Computed values

crystal & symmetry & system & functional & remark & result & experimental value \\
\hline
Sn$_{2}$K$_{2}$AsSb & P3m1 & uniaxial [1-100] strain of +1% & PBE & - & lattice parameter a 4.361 Å; c 13.01 Å; density 3.995 g/cm^3; nearest-neighbor distance averaged over all atoms 3.061 Å; smallest first-neighbour distance of tin 2.812 Å; largest Sn–ligand distance in the first coordination shell 2.915 Å & - \\
AlFeLa$_{2}$O$_{6}$ & P4/mmm & - & PBE & - & lattice parameter a 3.828 Å; c 7.727 Å; density 6.697 g/cm^3; nearest-neighbor distance averaged over all atoms 2.068 Å & - \\
Cs$_{2}$Se (dicesium selenide) & P6$_{3}$/mmc & at 1 GPa & LDA & doubtful & hole effective mass (harmonic mean over directions) 0.696 mₑ & - \\
Al$_{3}$NO$_{3}$ & R-3m & uniaxial [0001] strain of +2% & PET-OMat-S+D3(BJ) (machine-learned potential) & - & E$_{strained}$ − E$_{unstrained}$ 4.971 meV per atom; uniaxial tensile stress (negative in compression) 8.640 GPa & - \\
Nb$_{2}$HfCN$_{2}$ & P-3m1 & in the unit cell of TiNb$_{2}$CN$_{2}$ & PBE & - & near-Fermi-level density of states (DOS, window half-width ≈ 0.2 eV) 0.340 states/eV per atom; unscreened plasma energy averaged over polarisation directions 7.431 eV; unscreened plasma energy in the basal plane 7.606 eV; Drude plasma frequency for light polarized along c 7.069 eV; orientation-averaged ρλ product 7.470 10⁻¹⁶ Ω m²; product of resistivity and electron mean free path in the ab plane 7.127 10⁻¹⁶ Ω m² & - \\
Mo$_{2}$W$_{2}$Nb & Fmm2 & +1.5% biaxial (001) strain at constant perpendicular cell length & PBEsol & - & near-Fermi-level density of states (DOS, window half-width ≈ 0.2 eV) 0.488 states/eV per atom; E$_{strained}$ − E$_{unstrained}$ 12.77 meV per atom; average in-plane normal stress (+ tensile, − compressive) 8.766 GPa & - \\
NaBiS$_{2}$ (sodium bismuth disulfide) & I4$_{1}$/amd & - & GLLB-SC & - & calculated bandgap 1.55 eV & NaBiS2 (alloy, Fm-3m): band gap = 1.4 eV (nanostructure, optical absorption) \\
ZnCuPI & Pmm2 & at 1 GPa & TPSS & - & near-Fermi-level density of states (DOS, window half-width ≈ 0.2 eV) 0.364 states/eV per atom; ⟨v$_{F}$⟩ 4.509 10⁵ m/s & - \\
MoTiS$_{4}$ & P-6m2 & - & GFN1-xTB (tight binding) & doubtful: it relaxed to a cell whose proportions differ from the given one's by over 8% & calculated min. direct gap 0.422 eV & - \\
Mg$_{3}$Se$_{2}$Te & P3m1 & -1.5% isotropic strain within the (0001) plane & WC & - & average volume per atom 28.3 Å3/atom & - \\
MoWS$_{2}$Se$_{2}$ & P3m1 & -3.6% isotropic strain within the (0001) plane & PBE+D3(BJ) & - & E$_{strained}$ − E$_{unstrained}$ 41.93 meV per atom; average in-plane normal stress (+ tensile, − compressive) -10.66 GPa & - \\
Pb4SnS4Se & R3m & -1.6% biaxial strain in the (11-20) plane & PBE & - & E$_{strained}$ − E$_{unstrained}$ 4.509 meV per atom; average in-plane normal stress (+ tensile, − compressive) -1.652 GPa & - \\
TlO$_{4}$Cl & F-43m & +1.5% isotropic strain within the (001) plane & PET-OMAD-S (machine-learned potential) & - & E$_{strained}$ − E$_{unstrained}$ 0.524 meV per atom; average in-plane normal stress (+ tensile, − compressive) 0.272 GPa & - \\
Bi$_{2}$PbCd & P-4m2 & at 2 GPa & PBE & - & average volume per atom 39.0 Å3/atom & - \\
SnTaS$_{4}$ & P2/m & in the unit cell of TaSnSe$_{4}$ & PBE+D3(BJ) & - & nearest-neighbor distance averaged over all atoms 2.512 Å; average distance from the S site to its 3 nearest neighbors 2.587 Å & - \\
InGaAlN3 & Imm2 & - & PBEsol+D3(BJ) & - & m$_{e}$* 0.15 mₑ & - \\